Measurements on SiO2 (amorphous) find an ionisation energy of 9.4 eV. We ran DFT-r2SCAN on the (0001) surface of α-quartz SiO2 in P3221 (9.1 Å film) and found that its valence band maximum below the vacuum level is 8.71 eV.

When β-platinum(II) iodide(010) surface (17.0 Å film) is calculated with DFT-PBEsol, the valence band maximum below the vacuum level is 5.53 eV.

When a sheet of InS in P63/mmc (1 layer) is calculated with revPBE+D3(BJ), the valence band maximum below the vacuum level is 6.33 eV.

When the (11-20) surface of Ga5P3As2 in R3m (4.0 Å film) is calculated with DFT-PBE, the valence band maximum below the vacuum level is 5.45 eV.

We ran rSCAN on chalcopyrite zinc tin arsenide(110) surface (6.2 Å film) and found that its valence band maximum below the vacuum level is 5.14 eV.

We ran DFT (LDA) on a 2D sheet of Hf3TiS8 in P2/m (1 layer) and found that its valence band maximum below the vacuum level is 6.39 eV.

When InGaAlAs3(010) surface in Imm2 (4.1 Å film) is calculated with HSE06@PBE, the valence band maximum below the vacuum level is 5.59 eV.

We ran DFT-r2SCAN on the (100) surface of MgGeO3 in C2/m (12.4 Å film) and found that its valence band maximum below the vacuum level is 8.30 eV.

When a 2D sheet of In2SbI in P63mc (1 layer) is calculated with r²SCAN+D3(BJ) (remark: doubtful), the valence band maximum below the vacuum level is 4.69 eV.

We ran PBE+D3 on a sheet of Sb2Se2Te in R3m (3 layers) (remark: doubtful) and found that its valence band maximum below the vacuum level is 4.31 eV.

We ran DFT (LDA) on Al2PAs(11-20) surface in R3m (4.0 Å film) and found that its valence band maximum below the vacuum level is 6.02 eV.

In the lab, the (110) surface of GaAs (F-43m) shows an ionisation energy of 5.56 eV ((110) face). We ran DFT-PBE on the (110) surface of zinc-blende GaAs in F-43m (4.1 Å film) and found that its valence band maximum below the vacuum level is 5.22 eV.

We ran SCAN on the (010) surface of Cd2ZnS2Se in Imm2 (12.2 Å film) and found that its valence band maximum below the vacuum level is 5.98 eV.

We ran PW91 on Li2TaSbO6(11-20) surface in R-3 (5.2 Å film) and found that its valence band maximum below the vacuum level is 6.69 eV.

When a 2D sheet of Ga8TeSe3S4 is calculated with DFT-PBE (remark: doubtful), the valence band maximum below the vacuum level is 5.69 eV.

We ran DFT-HSE06 on a sheet of ScInSb4Se8Br2 and found that its valence band maximum below the vacuum level is 5.83 eV.

We ran DFT-PBE on In5P2As2Sb(100) surface in Imm2 (6.6 Å film) and found that its valence band maximum below the vacuum level is 4.97 eV.

When 2H-LiNbS2(11-20) surface in P63/mmc (8.4 Å film) is calculated with DFT-PBE, the valence band maximum below the vacuum level is 4.14 eV.

When the (110) surface of NaLaO2 in I41/amd (8.5 Å film) is calculated with HSEsol, the valence band maximum below the vacuum level is 4.32 eV.

When alpha-PbO2-type germanium dioxide(001) surface in Pbcn (7.2 Å film) is calculated with RPBE, the valence band maximum below the vacuum level is 7.29 eV.

We ran DFT-PBE on CdPbSSe(11-20) surface in R3m (4.1 Å film) and found that its valence band maximum below the vacuum level is 5.03 eV.

Experimentally, the (110) surface of ZnS (F-43m) has an ionisation energy of 7.5 eV ((110) face, photoemission). We ran DFT-PBE on zinc blende ZnS(110) surface in F-43m (3.9 Å film) and found that its valence band maximum below the vacuum level is 6.13 eV.

Experiment gives GaN (P63mc) an ionisation energy of 7.5 eV (p-type; sum of electron affinity and band gap). We ran DFT-PBE on cubic gallium nitride(110) surface (8.0 Å film) and found that its valence band maximum below the vacuum level is 5.72 eV.

Experiment gives CuInS2 (I-42d) an ionisation energy of 5.05 eV. We ran DFT-HSE06 on the (110) facet of roquesite (copper indium sulfide) (7.9 Å film) and found that its valence band maximum below the vacuum level is 5.83 eV.

We ran DFT-PBE on a sheet of HfZrS4 and found that its valence band maximum below the vacuum level is 6.43 eV.

When the (001) surface of Cs2O in Pnnm (8.4 Å film) is calculated with DFT-PBEsol, the valence band maximum below the vacuum level is 1.47 eV.

As measured, AlAs (F-43m) has an ionisation energy of 6 eV. When SC16 aluminum arsenide(001) surface (7.0 Å film) is calculated with DFT-PBEsol, the valence band maximum below the vacuum level is 5.60 eV.

We ran WC on MgZnSSe(11-20) surface in R3m (8.1 Å film) and found that its valence band maximum below the vacuum level is 6.11 eV.

When the (110) surface of NaH in Fm-3m (11.9 Å film) is calculated with DFT-PBEsol, the valence band maximum below the vacuum level is 4.06 eV.

We ran DFT-PBEsol on HZO(100) surface in Cmmm (10.2 Å film) and found that its valence band maximum below the vacuum level is 7.00 eV.

We ran HSE03 on a 2D sheet of Ge10SiCP12 and found that its valence band maximum below the vacuum level is 6.04 eV.

As measured, the (111) surface of Cu2O (Pn-3m) has an ionisation energy of 5.78 eV ((111) face, 90 K, 6 eV laser photoemission). We ran DFT-PBEsol on the (111) facet of cuprite (cuprous oxide) (7.4 Å film) and found that its valence band maximum below the vacuum level is 4.91 eV.